With r2SCAN, we obtain for Ti2SbTe (P-3m1) an average volume per atom of 22.7 Å³/atom.
Calculations on ScRe3OsSi2 (Amm2) with PBEsol yield an average volume per atom of 15.2 Å³/atom.
Calculations on CrVTeBr3 (Ima2) with r2SCAN+U+rVV10 yield an average volume per atom of 26.3 Å³/atom.
Calculations on Ba2PbSn2S5 (P-1) with r2SCAN+rVV10 yield an average volume per atom of 27.4 Å³/atom.
With PBE, we obtain for MnIr (P63/mmc) an average volume per atom of 13.7 Å³/atom. Experiment gives MnIr (P4/mmm) a volume of 13.53 Å³/atom (diffraction).
Calculations on ZrCuAl (Imma) with r2SCAN yield an average volume per atom of 16.2 Å³/atom.
Calculations on BaZn2P2 (I4/mmm) with r2SCAN+rVV10 yield an average volume per atom of 20.9 Å³/atom. Experiment gives it a volume of 21.37 Å³/atom (diffraction).
With r2SCAN, we obtain for La2PtGe6 (Amm2) an average volume per atom of 22.2 Å³/atom.
Calculations on Li5Ru4Rh6Si5 (I4/mmm) with PBE yield an average volume per atom of 12.2 Å³/atom.
Calculations on LiNiH2 (R-3m) with r2SCAN yield an average volume per atom of 6.8 Å³/atom.
Calculations on CsBeF3 (Pnma) with r2SCAN yield an average volume per atom of 18.3 Å³/atom. In the lab, CsBeF3 (Pnma) shows a volume of 18.54 Å³/atom (diffraction).
Calculations on Mn2RuPd3Pt6 (P-3m1) with r2SCAN yield an average volume per atom of 15.0 Å³/atom.
With r2SCAN0, we obtain for Fr2NaLaCl6 (R3) an average volume per atom of 37.9 Å³/atom.
Calculations on LiOH·H2O (Cm) with r2SCAN+rVV10 yield an average volume per atom of 7.4 Å³/atom. When LiH3O2 (C2/m) is measured, the volume is 7.59 Å³/atom (diffraction).
Calculations on KPt2B2 (I4/mmm) with PBE yield an average volume per atom of 19.6 Å³/atom.
With r2SCAN, we obtain for Tl3U4O12 (P4/mmm) an average volume per atom of 16.6 Å³/atom.